{"formula": "BeNa2Cl4", "sg": "#62", "xc": "HSE", "theoretical minimum vertical gap between the valence and conduction bands [eV]": 7.00}
{"formula": "BaSrMgWO6", "sg": "P4/nmm", "xc": "HSE", "theoretical minimum vertical gap between the valence and conduction bands [eV]": 4.32}
{"formula": "Sr2Na4SiP4", "sg": "#9", "xc": "HSE", "theoretical minimum vertical gap between the valence and conduction bands [eV]": 1.64}
{"formula": "SnBaS2", "sg": "#14", "measured": "band gap = 2.4 eV (monoclinic)", "xc": "HSE", "theoretical minimum vertical gap between the valence and conduction bands [eV]": 2.55}
{"formula": "Cr3CoMg2S8", "sg": "#166", "xc": "HSE", "theoretical minimum vertical gap between the valence and conduction bands [eV]": 2.26}
{"formula": "baddeleyite (ZrO2)", "measured": "smallest direct gap = 5.3 eV (monoclinic, electron energy loss spectroscopy)", "xc": "HSE", "theoretical minimum vertical gap between the valence and conduction bands [eV]": 5.26}
{"formula": "ZrPbO4", "sg": "#88", "xc": "r2SCANh", "theoretical minimum vertical gap between the valence and conduction bands [eV]": 2.93, "mass density [g/cm³]": 8.33, "decomposition energy ΔEd (compound minus competing phases) [meV per atom]": 47}
{"formula": "CuSrLi3N2", "sg": "#109", "xc": "HSE", "theoretical minimum vertical gap between the valence and conduction bands [eV]": 1.53, "theoretical band gap with SOC [eV]": 1.32}
{"formula": "CdCu2GeTe2Se2", "sg": "#42", "xc": "HSE", "theoretical minimum vertical gap between the valence and conduction bands [eV]": 0.58, "theoretical band gap with SOC [eV]": 0.46}
{"formula": "Bi2Ra5O2", "sg": "#123", "xc": "HSE", "theoretical minimum vertical gap between the valence and conduction bands [eV]": 0.74}
{"formula": "YBO3", "sg": "Pnma", "xc": "HSE", "theoretical minimum vertical gap between the valence and conduction bands [eV]": 6.56, "theoretical band gap with SOC [eV]": 6.54, "mass density [g/cm³]": 4.59, "decomposition energy ΔEd (compound minus competing phases) [meV per atom]": 83}
{"formula": "SrCu2Se2", "sg": "P-3m1", "xc": "HSE", "theoretical minimum vertical gap between the valence and conduction bands [eV]": 1.67}